Calculated properties

Formula, Symmetry, Case, observed, Theory, Remark, Result
CaMgZn₂Ga, "I-4m2, #119", -, -, PET-MAD-S 1.6 (machine-learned potential), -, G_VRH 22.48 GPa; isotropic Young's modulus in the Voigt–Reuss–Hill (VRH) scheme 59.26 GPa; elastic stiffness c11 67.07 GPa; elastic stiffness c12 48.55 GPa; elastic stiffness c13 44.41 GPa; elastic stiffness c33 80.78 GPa
MgAs2, I4122, -, -, r2SCAN, -, atomic volume 24.1 A^3/atom
Si₂CN₄, "Aea2, #41", +1.2% uniaxial strain along [100], -, HSE06, -, atomic volume 13.3 A^3/atom
CuCdGaS3, Cm, -, -, PBEsol, -, softest optical mode frequency at q = 0 (negative if unstable) 57.23 cm⁻¹
D022 tantalum trialuminide, "I4/mmm, #139", "+2% biaxial strain in the (001) plane, other dimensions held", -, EAM (force field), -, elastic strain energy 10.24 meV per atom; direction-averaged in-plane stress σip (positive for tension) 4.446 GPa
WCu₃Al₄, "Cmmm, #65", -, -, r2SCAN, -, atomic volume 13.5 A^3/atom
Hg3S2Se, C2/c, -, -, rev-vdW-DF2, doubtful, average electron effective mass 0.34 mₑ
VGaF₆, "R-3, #148", -, -, HSE06, -, calculated band-gap energy 3.72 eV
ZnAl2SnN4, I-4, -, -, MACE-MPA-0 (machine-learned potential), -, softest optical mode frequency at q = 0 (negative if unstable) 163.7 cm⁻¹
WTaTiC3, P-6, -, -, PET-OMat-S (machine-learned potential), -, atomic volume 10.9 A^3/atom
Ba₃Ti₂O₇, "I4/mmm, #139", -, -, vdW-DF-C09, doubtful: it includes the strain energy of another functional's geometry, formation enthalpy -3.43 eV/atom
Li₂HgI₄, "P-42m, #111", -, -, PBEsol, -, formation enthalpy -0.99 eV/atom
Ti5Ag, Cmmm, -, -, r2SCAN+rVV10, -, atomic volume 17.0 A^3/atom
K3AgO2, Ibam, -, -, rev-vdW-DF2, doubtful: it includes the strain energy of another functional's geometry, formation enthalpy -1.08 eV/atom
Y₃Au₃Ag₃Al₂Ga, "Imm2, #44", +3.6% uniaxial strain along [001], -, PBEsol, -, lattice parameter a 4.677 angstrom; lattice parameter b 14.05 angstrom; c-axis length 6.995 angstrom; volumetric mass density 9.426 g/cm³; mean NN distance 2.858 angstrom; d_min(Ag–first shell) 2.842 angstrom
ZrPdGeSi, "Pmn2₁, #31", -, -, optPBE-vdW, -, formation enthalpy -0.50 eV/atom
Bi2Te3-type In2Te3, R-3m, +1.2% uniaxial strain along [0001], "unstrained In2Te3 (α, F-43m): band gap = 1.1 eV (298 K)", HSE06+D3(BJ), -, calculated band-gap energy 0.00 eV
Ta2W2Ag, I4/mmm, -, -, optB86b-vdW, -, formation enthalpy 0.23 eV/atom
Ag₃P (trisilver phosphide), "Pmmn, #59", -, -, PBEsol, -, bulk modulus B0 114 GPa
InGaAl₂P₃As, "Cm, #8", -, -, PET-OMat-S (machine-learned potential), -, atomic volume 22.7 A^3/atom
CoPd3Ni8, C2/m, -, -, PBEsol+DMFT, -, calculated band-gap energy 0.00 eV
In₄P₃Bi, "P-43m, #215", -, -, r2SCAN, -, "softest optical mode frequency at q = 0 (negative if unstable) 47.61 cm⁻¹; lattice thermal conductivity at 300 K, averaged over x, y and z 10.15 W m-1 K-1; directionally averaged lattice thermal conductivity at 300 K without isotope scattering 10.17 W m-1 K-1"
MnCuAl, "P4/nmm, #129", -, -, PBEsol+SOC, -, DOS within ~0.2 eV of EF 0.632 states/eV per atom
Mg₂RhIn₃, "R-3m, #166", -, -, BEEF-vdW, -, formation enthalpy -0.08 eV/atom
Cu₂Al, "Cmmm, #65", -, -, PBEsol, -, calculated band-gap energy 0.00 eV
InAl₄N₅, "I-4, #82", -, -, PBEsol, -, low-frequency dielectric constant 9.3
GaAlNAs, "P222₁, #17", +1% biaxial strain in the (010) plane, -, N12-SX, "doubtful: the average over energy may be far from the value at the Fermi level itself, and can even change the other way", DOS within ~0.2 eV of EF 0.062 states/eV per atom
NbRuNiCu, Pmmm, -, -, r2SCAN, -, average Fermi velocity 3.883 10⁵ m/s
Bi2Te3, C2/m, -, "Bi2Te3 (R-3m): band gap = 0.14 eV (298 K, indirect)", HSE06+D3(BJ), -, calculated band-gap energy 0.86 eV
AlB₂ (aluminum diboride), "P6/mmm, #191", "+1% uniaxial strain along [0001], other dimensions held", "unstrained AlB2 (hexagonal AlB2-type, P6/mmm): highest zone-centre phonon = 980 cm⁻¹ (Raman scattering)", PBEsol, without LO-TO splitting, highest phonon wavenumber at q = 0 (without LO–TO splitting) 988 cm⁻¹
Cs2Mg2Si2O7, P-31m, -, -, PBEsol, -, G_VRH 57.35 GPa; isotropic Young's modulus in the Voigt–Reuss–Hill (VRH) scheme 146.4 GPa; elastic stiffness c11 199.0 GPa; elastic stiffness c12 82.20 GPa; elastic stiffness c13 41.89 GPa
Zn₅S₃Se₂, "Cm, #8", -, -, BLYP, -, atomic volume 23.2 A^3/atom